{"formula": "CaMg4Sn3", "sg": "P4/mmm", "case": "neutral antisite Ca on the Sn sublattice (8-fold site), 32 atoms/cell", "xc": "r2SCAN", "average outward movement of the atoms coordinating the defect site [Å]": 0.223, "largest displacement of a host atom [Å]": 0.424}
{"formula": "KUF6", "sg": "R-3", "case": "(11-20) facet, film thickness 11.5 Å", "xc": "LDA+U", "ionization energy [eV]": 9.08}
{"formula": "ZrReS4", "case": "neutral vacancy on the Re sublattice in a sheet, 36 atoms/cell", "xc": "HSE06", "computed widest band gap in the vicinity of the Fermi level [eV]": 0.282, "computed E_LUMO − E_HOMO [eV]": 0.000}
{"formula": "IrBi3O7", "sg": "Cmcm", "case": "S on the O site (site 2 of 4), site fraction 1/28", "xc": "r2SCAN", "mean density of states in a window of roughly ±0.4 eV centred on E_F [states/eV per atom]": 0.339}
{"formula": "Cs2TlVSe4", "sg": "I-42m", "case": "Cd on the Tl site, site fraction 1/4", "xc": "r2SCAN", "total spin magnetic moment of the cell [μB]": 1, "largest atomic spin magnetic moment [μB]": 0.602}
{"formula": "Y2PTe", "sg": "R-3m", "xc": "r2SCAN", "mean density of states in a window of roughly ±0.4 eV centred on E_F [states/eV per atom]": 0.347}
{"formula": "K2LiInAs2", "sg": "Cmce", "case": "(110) facet, film thickness 9.9 Å", "xc": "HSE06", "computed electronic band gap [eV]": 1.34}
{"formula": "AuCu2", "sg": "I4_1/amd", "case": "(001) facet, film thickness 11.5 Å", "xc": "r2SCAN", "surface energy γ [J/m²]": 1.16}
{"formula": "BiSbSe2Te", "sg": "R3m", "case": "nanosheet, 2 ML", "xc": "PBEsol+D3", "computed electronic band gap [eV]": 0.63, "measured": "bulk BiSbSe2Te (alloy, R-3m): band gap = 0.26 eV (5 K, onset of infrared transmittance)"}
{"formula": "chalcopyrite CuInTe2", "case": "Rh on the Cu site, site fraction 1/8", "xc": "mBEEF", "computed E_LUMO − E_HOMO [eV]": 0.000}
{"formula": "Al2AsBi", "sg": "I-42d", "case": "neutral antisite As on the Al sublattice, 32 atoms/cell", "xc": "PBEsol", "computed E_LUMO − E_HOMO [eV]": 0.000}
{"formula": "thortveitite-type Sc2Ge2O7", "case": "Ti on the Ge site, site fraction 1/6", "xc": "PBEsol", "cell length a [Å]": 6.474, "lattice parameter b [Å]": 8.735, "unit-cell edge length c [Å]": 4.968, "mean distance between the dopant and its 4 nearest neighbours [Å]": 1.819, "relative change in mean atomic volume [%]": 0.570}
{"formula": "Ga3AlTeSe3", "sg": "P3m1", "xc": "r2SCAN+D3(BJ)", "cell length a [Å]": 3.836, "unit-cell edge length c [Å]": 32.77}
{"formula": "UNCl", "sg": "P4/nmm", "case": "(100) facet, film thickness 3.8 Å", "xc": "HISS", "remark": "doubtful", "computed electronic band gap [eV]": 3.63}
{"formula": "Cs2CaCd2O4", "sg": "C2/m", "case": "N on the O site (6-fold site), site fraction 1/12", "xc": "r2SCAN+D3(BJ)", "substitution energy [eV]": 4.79}
{"formula": "Hf4NbC2N3", "sg": "I4mm", "case": "(110) facet, film thickness 9.0 Å", "xc": "PBEsol", "surface energy γ [J/m²]": 1.70}
{"formula": "CaYPd4In2", "sg": "P-6m2", "case": "W on the Ca site, site fraction 1/4", "xc": "r2SCAN+rVV10", "mean density of states in a window of roughly ±0.4 eV centred on E_F [states/eV per atom]": 0.517}
{"formula": "AgHg2InTe4", "sg": "I-42m", "case": "Sb substituting for Te, 1 in 16", "xc": "HSE06", "substitution energy [eV]": 1.34}
{"formula": "ordered Sn0.3125Ge0.6875", "sg": "Pm", "case": "Si on the Sn site (site 5 of 5), site fraction 1/10", "xc": "LDA", "remark": "doubtful: it includes the strain energy of another functional's geometry", "substitution energy [eV]": -0.09}
{"formula": "ordered YTe0.5Se0.5", "sg": "P6_3/mmc", "case": "(11-20) facet, film thickness 10.2 Å", "xc": "LDA", "remark": "doubtful: it includes the strain energy of another functional's geometry", "surface energy γ [J/m²]": 1.13}
{"formula": "ordered PbSe0.5Te0.5", "sg": "R3m", "case": "(11-20) facet, film thickness 8.7 Å", "xc": "HSE06", "electron affinity [eV]": 3.21}
{"formula": "ScSeS", "sg": "C2/m", "case": "(001) facet, film thickness 20.2 Å", "xc": "PBEsol", "electron affinity [eV]": 4.63}
{"formula": "SrRh6As4", "sg": "P-6m2", "case": "Sn on the As site (9-fold site), site fraction 1/12", "xc": "PBEsol", "substitution energy [eV]": 0.50}
{"formula": "BaCaRu2O8", "sg": "R-3", "case": "neutral vacancy on the O sublattice (3-fold site), 36 atoms/cell", "xc": "r2SCAN", "average outward movement of the atoms coordinating the defect site [Å]": 0.205, "largest displacement of a host atom [Å]": 0.806}